Simulation summary

## ordered Cd$_{0.5}$Zn$_{0.5}$O (space group R3m), at 2 gigapascals
PET-OMat-S (machine-learned potential) results
volume per atom: 14.3 Å³/atom

## MnNiAsBr (space group P3m1), at 8 GPa
PBEsol results
magnetization M: 0.72 Bohr magnetons per atom

## Ag$_3$BO$_3$ (silver orthoborate) (space group R32), uniaxial strain ∥ [0001]: +2.4%, transverse dimensions constant
PBEsol results
remark: doubtful: the average over energy may be far from the value at the Fermi level itself, and can even change the other way
electronic DOS in a window of about ±0.2 eV centered on the Fermi energy: 0.247 states/eV per atom

## Ta$_4$Ge$_3$C (space group P$\bar{4}$3m)
SCAN results
ΔE$_f$: 0.70 eV atom⁻¹

## wurtzite indium phosphide (space group P6$_3$mc)
GW (G0W0@PBE) results
calculated minimum vertical band gap: 0.977 eV
lab value: InP (P63mc): band gap 1.42 eV (nanostructure, 300 K, photoluminescence)

## Mg5Ag (space group R32)
PBEsol results
ΔE$_f$: -0.06 eV atom⁻¹

## ordered Sn$_{0.4}$Ge$_{0.2}$Si$_{0.4}$ (space group R3m), (0001) in-plane biaxial strain of +2%
GFN1-xTB (tight binding) results
ΔE vs. the undeformed cell: 7.287 meV per atom
average in-plane stress (tensile positive): 2.139 GPa

## Ca2ScNbO6 (space group P4/mmm)
PW91 results
ΔE$_f$: -3.03 eV atom⁻¹